[MACE-MPA-0 (machine-learned potential)] Zr5Sb (space group Cmmm) (remark: doubtful: it relaxed to a cell whose proportions differ from the given one's by over 8%): volume = 23 Å3/atom
[rMS-RPBEl] InMgSb (space group R3m), -2.4% biaxial strain in the (0001) plane: density of states within about 0.2 eV of the Fermi energy = 0.331 states/eV per atom
[HSE06+D3(BJ)] AsOF (space group P2_1), -1% isotropic strain within the (010) plane: calculated lowest direct bandgap = 5.620 eV
[MACE-MPA-0 (machine-learned potential)] Li4CuCl5 (space group R3m): compression modulus = 25 GPa
[PBEsol] Pd6Te5S (space group R32): density of states within about 0.4 eV of the Fermi energy = 0.523 states/eV per atom
[HSE06] TiNbNi2Cu (space group Ama2): heat of formation = -0.1 eV atom⁻¹
[BEEF-vdW] Ta4VCr5 (space group P4/mmm): density of states within about 0.2 eV of the Fermi energy = 1.040 states/eV per atom
[WC] Hf2Zr4FeSn2 (space group Amm2): density of states within about 0.2 eV of the Fermi energy = 1.073 states/eV per atom
[PBEsol] V4CoNi4 (space group I4/mmm): heat of formation = -0.1 eV atom⁻¹
[r2SCANh] Li2AgF3 (space group P-3m1), at a pressure of 6 GPa: strong-absorption edge at α = 10 × 10⁴ cm⁻¹ = 5.348 eV, reflectance at 589 nm = 6.376 %, refractive index at a wavelength of 589 nm = 1.676, imaginary part of the refractive index at 589 nm = 0.000, refractive index at a wavelength of 193 nm = 1.818, imaginary part of the refractive index at 193 nm = 0.621
[HSE06] Fe6InSb (space group P4/mmm): calculated bandgap energy = 0.0 eV
[N12-SX] neon (space group Fm-3m): calculated bandgap energy = 14.8 eV; vs measured: Ne (Fm-3m): band gap = 21.58 eV (at an unstated temperature, by optical transmission, on a film)
[r2SCAN] ScPd2Li (space group Fm-3m): ρ_calc = 6.974 g/cm^3, mean NN distance = 2.736 Å, a = 6.318 Å, average Li-site bond length (8 nearest neighbors) = 2.736 Å
[r2SCAN] K5AgO2Po (space group P4/mmm): harmonic mean of the directional hole effective masses = 1.618 mₑ, isotropic shear modulus μ (Hill approximation) = 10.89 GPa, Young's modulus (Voigt–Reuss–Hill average) = 28.27 GPa, elastic stiffness c11 = 42.35 GPa, elastic stiffness c12 = 9.09 GPa
[PBEsol] FePdSb (space group P4/nmm), moments alternating up-down-up-down: density of states within about 0.4 eV of the Fermi energy = 1.080 states/eV per atom, max. atomic spin moment m_s = 2.303 μ_B, energy relative to the FM-initialized state = 200.8 meV per Fe atom
[r2SCAN] HfZr6In (space group Amm2), [001] axis strained uniaxially by +0.8%: a = 8.857 Å, b lattice parameter = 6.424 Å, c = 19.35 Å, ρ_calc = 7.608 g/cm^3, mean NN distance = 3.144 Å, shortest Zr–neighbor distance in the first coordination shell = 3.131 Å
[r2SCAN] Cs2La2Bi2S (space group I4/mmm): volume = 44 Å3/atom
[SevenNet-0 (machine-learned potential)] La5CSe4 (space group I4): isotropic shear modulus μ (Hill approximation) = 28.29 GPa, Young's modulus (Voigt–Reuss–Hill average) = 74.09 GPa, elastic stiffness c11 = 121.9 GPa, elastic stiffness c12 = 43.25 GPa, elastic stiffness c13 = 29.33 GPa, elastic stiffness c33 = 135.3 GPa
[HSE06] sodium hexafluoroiridate(IV) (space group P-31m), at a pressure of 5 GPa: volume = 12 Å3/atom
[PET-MAD-S 1.6 (machine-learned potential)] InNbCl5 (space group Imma): wavenumber of the lowest-lying optical phonon at the Brillouin zone centre (negative if imaginary) = -34.12 1/cm
[HISS] cubic LaFeO3 (space group Pm-3m) (remark: doubtful): calculated bandgap energy = 2.2 eV
[r2SCAN] Co2Pd5Cu (space group I4/mmm): density of states within about 0.2 eV of the Fermi energy = 0.777 states/eV per atom, spin polarization ratio near the Fermi energy = -49.08 %, max. atomic spin moment m_s = 2.215 μ_B
[SevenNet-l3i5 (machine-learned potential)] KLaO2 (space group P6_3/mmc): compression modulus = 67 GPa
[HSE06] TlSe-type InGaSe2 (space group I4/mcm), initial space group I4cm (remark: doubtful: it includes the strain energy of another functional's geometry): heat of formation = -0.6 eV atom⁻¹